Computed values

HSE06@PBE gives rock-salt RbF (Fm-3m) a computed min. direct gap of 7.888 eV. Experiment gives it a band gap of 10.3 eV (NaCl structure).
HSE06@PBE gives a (111) slab of diamond (carbon) (18.6 Å film, hydrogen-capped) a computed min. direct gap of 3.257 eV. Experiment gives bulk C (diamond, Fd-3m) a smallest direct gap of 7.3 eV (Γ25'v to Γ15c).
HSE06@PBE gives the zinc-blende magnesium selenide (110) surface (6.3 Å film) a computed min. direct gap of 3.647 eV. Measurements on bulk MgSe (zincblende, F-43m) find a band gap of 4.0 eV.
HSE06 predicts that an ultrathin sheet of BN (boron nitride) (P-6m2) (2 layers) has a computed min. direct gap of 5.954 eV. As measured, BN (hexagonal (layered), P63/mmc) has a smallest direct gap of 6.42 eV (film, 300 K, photocurrent excitation spectroscopy).
PW91 gives a (100) slab of Ta<sub>2</sub>O<sub>5</sub> (ditantalum pentoxide) (Cmmm) (7.7 Å film) a computed min. direct gap of 2.944 eV. In the lab, bulk Ta2O5 (Amm2) shows a band gap of 4.0 eV (powder, diffuse reflectance).
HSE06@PBE gives an ultrathin sheet of BAs (boron monoarsenide) (P3m1) (3 layers) a computed min. direct gap of 1.012 eV. In experiments on bulk BAs (zinc blende, F-43m), the smallest direct gap is 4.12 eV (300 K, spectroscopic ellipsometry).
PBEsol gives a (010) slab of SiO<sub>2</sub> (silicon(IV) oxide) (Cc) (4.4 Å film) a computed min. direct gap of 5.436 eV. In the lab, bulk SiO2 (P42/mnm) shows an optical gap of 8.75 eV (single crystal, 290 K, optical absorption threshold).
HSE06@PBE predicts that a sheet of beta-GaS (P63/mmc) (1 layer) has a computed min. direct gap of 3.690 eV. As measured, bulk GaS (hexagonal layered, P63/mmc) has a smallest direct gap of 3.1 eV.
PBE0@PBE gives α-plumbous oxide (P4/nmm) a computed min. direct gap of 3.913 eV. In experiments on it, the smallest direct gap is 2.84 eV (300 K, optical absorption).
HSE06 gives Ge1 Si3 (Cmcm) a computed min. direct gap of 1.217 eV.
PBE gives the (010) surface of ZnTiO3 (Pna21) (5.1 Å film) a computed min. direct gap of 2.961 eV. Experiment gives bulk ZnTiO3 (R-3) a band gap of 3.06 eV.
LDA (VWN) predicts that an ultrathin sheet of Mo1 S1 Se1 (P-3m1) (1 layer) has a computed min. direct gap of 1.675 eV.
PBEsol gives the Hf1 O4 Sn1 (001) surface (P2<sub>1</sub>/c) (8.1 Å film) a computed min. direct gap of 2.147 eV.
PBE predicts that the As2 Ba2 Cd1 (100) surface (Cmc2<sub>1</sub>) (9.1 Å film) has a computed min. direct gap of 0.547 eV.
LDA predicts that the (100) surface of Ge3Si (P-4m2) (9.9 Å film, hydrogen-capped) has a computed min. direct gap of 1.002 eV.
PBE0@PBE predicts that the Mg1 S1 Se1 Zn1 (11-20) surface (P3m1) (10.1 Å film) has a computed min. direct gap of 4.147 eV.